In experiments on Ag2Zr(SeO3)2F2 (Cmce), the band gap is 3.12 eV (powder, 295 K, diffuse reflectance). Ag2Zr(SeO3)2F2 (Cmce) was studied in DFT-HSE06, where its computed VBM–CBM gap equals 3.75 eV. Within DFT-HSE06, Na2LaBiO4 (P2/m) is found to have a computed VBM–CBM gap of 2.76 eV. Sr2TiGeO6 (Fm-3m) was studied in DFT-HSE06, where its computed VBM–CBM gap equals 4.40 eV. Within DFT-HSE06, scheelite-type sodium periodate is found to have a computed VBM–CBM gap of 3.91 eV. Li7PaO6 (P1) was studied in DFT-HSE06, where its computed VBM–CBM gap equals 5.53 eV. RaY2NiO5 (Immm) was studied in DFT-HSE06, where its computed VBM–CBM gap equals 3.95 eV. Cs2Rb3TlCl6 (C2/m) was studied in r²SCAN+rVV10, where its computed VBM–CBM gap equals 4.57 eV. Within DFT-HSE06, Rb5ClF4 (C2/m) is found to have a computed VBM–CBM gap of 6.54 eV. Within DFT-HSE06, C10H8BrNO2 (P-1) is found to have a computed VBM–CBM gap of 3.78 eV. Cu6FeSnS8 (F-43m) was studied in DFT-HSE06, where its computed VBM–CBM gap equals 0.00 eV. Within DFT-HSE06, K2MgSnSe4 (I-42m) is found to have a computed VBM–CBM gap of 2.94 eV. NbV3Ru6 (P21/m) was studied in DFT-r2SCAN, where its computed VBM–CBM gap equals 0.00 eV. Ra2ZnAs2 (Ibam) was studied in r²SCAN+rVV10, where its computed VBM–CBM gap equals 0.95 eV. Within DFT-HSE06, PbMnVCl6 (P-31c) is found to have a computed VBM–CBM gap of 3.42 eV. Na2CdTiF8 (Cmmm) was studied in DFT-HSE06, where its computed VBM–CBM gap equals 5.49 eV. TlPbO(AsO4) (C2/c) was studied in DFT-HSE06, where its computed VBM–CBM gap equals 3.66 eV.